Task: estimate the optB86b-vdW result for TiS₂ (P6₃mc) (fixed SnS₂ cell).
Answer: computed energy band gap 0.30 eV
Experimentally, unstrained TiS2 (C6, P-3m1) has an optical gap of 0.7 eV (298 K, Ti1+xS2, x near 0).

Q: What does DFT (PBE) give for Sm₂TiAlO₆ (P4/mmm) (at 3 GPa)?
A: The computed energy band gap is 0.00 eV.

Q: What does PBEsol+D3 give for BaSrIn₂O₅ (Cc) (+1.5% strain along [100], no Poisson relaxation)?
A: The computed energy band gap is 0.95 eV.

Task: estimate the PBE0 result for monoclinic HfO₂ (P2₁/c) ((100) in-plane biaxial strain of -1.5%, no out-of-plane cell relaxation).
Answer: computed energy band gap 6.32 eV
As measured, unstrained HfO2 (monoclinic, P21/c) has a band gap of 5.7 eV.

Q: What does HSE06@PBE give for SnSe₂O₆ (Pa3̄) (+1.5% axial strain in the [001] direction) (remark: doubtful: the step to a band edge, which was taken from another method's bands, may not hold here)?
A: The computed energy band gap is 4.66 eV.

Task: estimate the GW (G₀W₀@PBEsol) result for InGa2Al3N6 (Cm).
Answer: computed energy band gap 3.66 eV

Task: estimate the GW (G₀W₀@LDA) result for K₂NaCl₃ (P3̄m1) (biaxially strained by -0.75% in the (0001) plane).
Answer: computed energy band gap 8.08 eV

Q: What does r2SCAN meta-GGA give for V₂W₅N₇ (Amm2) (shear strain of +1.5% between the [010] and [001] directions)?
A: The computed energy band gap is 0.00 eV.

Task: estimate the HSE06@PBE result for TeMoO6 (P4mm).
Answer: computed energy band gap 1.95 eV

Task: estimate the PBEsol0 result for KHgSb (P6₃/mmc) (remark: doubtful: the step to a band edge, which was taken from another method's bands, may not hold here).
Answer: computed energy band gap 0.73 eV
As measured, it has a band gap of 0.2 eV (roughly, an indirect gap, at 10 K, by angle-resolved photoemission, on a single crystal).

Task: estimate the DFT (PBE) result for TaV₃O₈ (Cmmm) ((100) in-plane biaxial strain of +1.6%, no out-of-plane cell relaxation).
Answer: computed energy band gap 0.00 eV

Task: estimate the HSE06@PBE result for corundum (Al₂O₃) (biaxially strained by -2.4% in the (0001) plane).
Answer: computed energy band gap 8.17 eV
In the lab, unstrained Al2O3 (R-3c) shows a band gap of 9.6 eV (XPS valence edge plus core-level electron energy loss onset).

Task: estimate the DFT (PBEsol) result for PtCo7Ge7Si (Cm) (-3% biaxial strain in the (010) plane, other dimensions held).
Answer: computed energy band gap 0.00 eV

Task: estimate the PW91 result for Ba₂LaTaO₆ (C2/m).
Answer: computed energy band gap 3.55 eV

Task: estimate the HSE06@PBE result for Cd₂ZnS₂Se (P3m1) (+3.6% strain along [112̄0], no Poisson relaxation).
Answer: computed energy band gap 1.76 eV

Task: estimate the HSE06@PBE result for SrZrO₃ (Imma).
Answer: computed energy band gap 5.43 eV

Task: estimate the DFT (PBEsol) result for α-NaOH (Cmcm) (biaxially strained by +3% in the (001) plane).
Answer: computed energy band gap 2.76 eV

Q: What does GW (G₀W₀@PBE) give for bulk Janus 3R-MoSSe (biaxially strained by -1% in the (0001) plane)?
A: The computed energy band gap is 1.03 eV.
As measured, MoSSe (Janus 1H monolayer, P3m1) has an optical gap of 1.75 eV (monolayer, 77 K, photoluminescence).

Task: estimate the DFT (PBE) result for Zn₃P₂ (Pn3̄m) (fixed Zn₃As₂ cell).
Answer: computed energy band gap 0.00 eV
As measured, unstrained Zn3P2 (P42/nmc) has a band gap of 1.5 eV.

Q: What does PBE0 give for α-GaF₃?
A: The computed energy band gap is 7.82 eV.
As measured, it has a band gap of 9.6 eV (rhombohedral).

Task: estimate the DFT-LDA result for TiSiO4 (Cmmm) (on the lattice of SnSiO4).
Answer: computed energy band gap 0.93 eV

Q: What does LAK give for ordered Ta₀.₅Nb₀.₅As₀.₅P₀.₅ (Imm2) (at 5 GPa)?
A: The computed energy band gap is 0.00 eV.

Task: estimate the GW (G₀W₀@PBEsol) result for Al₂PBr (R3m) (fixed Ga₂PBr cell).
Answer: computed energy band gap 1.18 eV

Task: estimate the DFT (PBEsol) result for Co₂In (P6₃/mmc) (at 16 GPa).
Answer: computed energy band gap 0.00 eV

Task: estimate the HSE06@PBE result for Cd₃SeTe₂ (P3m1).
Answer: computed energy band gap 0.92 eV

Task: estimate the DFT (PBE) result for NbAsI (P6̄m2) (fixed NbPI cell).
Answer: computed energy band gap 0.00 eV

Task: estimate the GW (G₀W₀@PBEsol) result for wurtzite GeC (P6₃mc).
Answer: computed energy band gap 3.11 eV

Task: estimate the PBE0@PBE result for ordered Hf₀.₂₅Zr₀.₇₅O₂ (P4̄m2).
Answer: computed energy band gap 6.88 eV

Q: What does r2SCAN0 give for MgWO₄ (Cmcm)?
A: The computed energy band gap is 7.23 eV.
In experiments on MgWO4 (P2/c), the band gap is 4.95 eV (77 K, excitation threshold of thermally stimulated luminescence).

Task: estimate the revPBE result for a sheet of SnAsSe.
Answer: computed energy band gap 1.76 eV

Q: What does PBE+D3 give for ordered AlTe₀.₂₅Se₀.₅S₀.₂₅ (P3m1) (fixed Ga₄TeSe₂S cell)?
A: The computed energy band gap is 1.01 eV.

Q: What does rSCAN give for BNbO4 (I41/amd)?
A: The computed energy band gap is 2.94 eV.